First-principles data

formula & space group & case & method & remark & result & experiment \\
\hline
Hf$_3$S$_3$Se$_2$Te & P3m1, #156 & - & DFT (LDA) & - & density of states within about 0.2 eV of the Fermi level 0.188 states/eV per atom & - \\
GaBPAs & R3m, #160 & +1.2% biaxial strain in the (0001) plane & optB88-vdW & - & calculated smallest direct gap 0.941 eV & - \\
GeIF$_3$ & Cmc2$_1$, #36 & at 3 GPa & DFT (LDA) & doubtful & hole mass (harmonic mean over directions) 0.974 m_e & - \\
WNbS$_2$Se$_2$ & P$\bar{3}$m1, #164 & - & HLE17 & - & density of states within about 0.4 eV of the Fermi level 0.406 states/eV per atom & - \\
Mo$_3$Ti$_4$Nb$_2$ & P$\bar{3}$m1, #164 & - & SevenNet-0 (machine-learned potential) & doubtful: it relaxed to a cell whose proportions differ from the given one's by over 8% & bulk modulus 175 GPa & - \\
Ag$_2$BrI & P4/mmm, #123 & - & DFT-HSE06 & - & volume 27.0 Å³ per atom & - \\
Fe2Co2Al & R-3m & - & DFT-r2SCAN & - & net moment 1.70 μB per atom & - \\
Sc$_5$SiSeS$_3$ & Cm, #8 & - & DFT-HSE06 & - & density of states within about 0.2 eV of the Fermi level 0.360 states/eV per atom & - \\
LiSbF6 & Fm-3m & - & DFT-PBEsol & - & energy of formation -2.55 eV per atom & - \\
AlGa$_2$PAs$_2$ & Imm2, #44 & -3% biaxial strain in the (010) plane & DFT-PBEsol & doubtful & mean electronic relative permittivity 11.18; long-wavelength refractive index (mean over directions) 3.344 & - \\
OsBaSbO$_6$ & P312, #149 & - & MS-B86bl & - & net moment 0.33 μB per atom & - \\
Mo$_3$WS$_2$Se$_6$ & P$\bar{6}$m2, #187 & - & rev-vdW-DF2 & - & energy of formation -0.73 eV per atom & - \\
SnCdPb$_2$Te$_4$ & R3m, #160 & -1% uniaxial strain along [0001] & DFT-r2SCAN & - & energy relative to the unstrained cell 0.449 meV/atom; uniaxial stress, positive in tension -0.414 GPa & - \\
AgCuY$_2$Se$_4$ & C2/m, #12 & C2/m order with 100% unlike pairs & DFT-PBEsol & - & energy of formation -1.21 eV per atom & - \\
TaPb$_2$AlO$_6$ & I4/m, #87 & at 6 GPa & DFT-PBEsol & - & calculated band gap 2.55 eV & - \\
Al$_4$CuCo$_3$ & P2/m, #10 & - & DFT (LDA) & - & density of states within about 0.2 eV of the Fermi level 0.546 states/eV per atom & - \\
Al$_4$Co$_5$Ti & P4/mmm, #123 & +3% uniaxial strain along [110] & DFT-PBEsol & - & mean transverse strain -0.600 % & - \\
HgZnCuBSe$_4$ & I$\bar{4}$, #82 & +1% uniaxial strain along [100] & DFT-HSE06 & - & mean electron mass 0.13 electron masses & - \\
Ni$_2$CrMn$_5$Mo$_4$ & C2/m, #12 & - & DFT-PBEsol & - & lowest optical phonon at the zone centre (negative if imaginary) 100.3 cm⁻¹ & - \\
C$_2$H$_9$N$_4$O$_4$Sb & Cc, #9 & - & RS-DDH & - & calculated band gap 6.32 eV & - \\
Ba2ZnSeO6 & Fm-3m & -1.2% uniaxial strain along [001] & DFT-r2SCAN & - & energy relative to the unstrained cell 0.353 meV/atom; uniaxial stress, positive in tension -0.783 GPa & - \\
Pb$_2$GeO$_4$ & I4/mmm, #139 & - & DFT-HSE06 & - & onset of strong absorption (10 per μm) 3.545 eV; reflectance at 589 nm 18.77 %; refractive index at 589 nm 2.529; extinction coefficient at 589 nm 0.000; refractive index at 193 nm 2.738; extinction coefficient at 193 nm 1.169 & - \\
Al$_2$O$_3$ & C2/m, #12 & - & DFT-PBEsol & - & mean electron mass 0.37 electron masses & - \\
Ni$_2$Pd$_3$Co$_2$ & R3m, #160 & - & DFT-r2SCAN & - & net moment 0.91 μB per atom & - \\
C$_{18}$H$_{10}$S$_2$ & P2$_1$/c, #14 & - & HSE06+D3(BJ) & - & energy of formation 0.01 eV per atom & - \\
Pd$_3$Cr & I4/mmm, #139 & at 2.5 GPa & PBEsol+DMFT & - & largest lasting moment of a d shell in the paramagnet 4.214 μB; largest instantaneous moment of a d shell 4.322 μB & - \\
enargite-type Cu$_3$PSe$_4$ & - & - & DFT-PBEsol & - & volume 20.1 Å³ per atom & volume = 20.39 Å³/atom (diffraction) \\
Se & R-3m & - & DFT (LDA) & - & volume 23.5 Å³ per atom & Se (P21/c): volume = 30.13 Å³/atom (diffraction) \\
Sn$_3$HfBa$_6$O$_{14}$ & Amm2, #38 & - & DFT-r2SCAN & - & calculated smallest direct gap 3.419 eV & - \\
ZnNi$_2$Sc$_2$ & Immm, #71 & - & DFT-r2SCAN & - & density of states within about 0.2 eV of the Fermi level 0.600 states/eV per atom & - \\
CaRb$_2$Se$_2$O$_8$ & R$\bar{3}$m, #166 & - & revTPSS & - & volume 16.0 Å³ per atom & - \\
Rb$_2$TeO$_4$ & I4/mmm, #139 & - & DFT-r2SCAN & - & elastic Debye temperature 349.3 K & - \\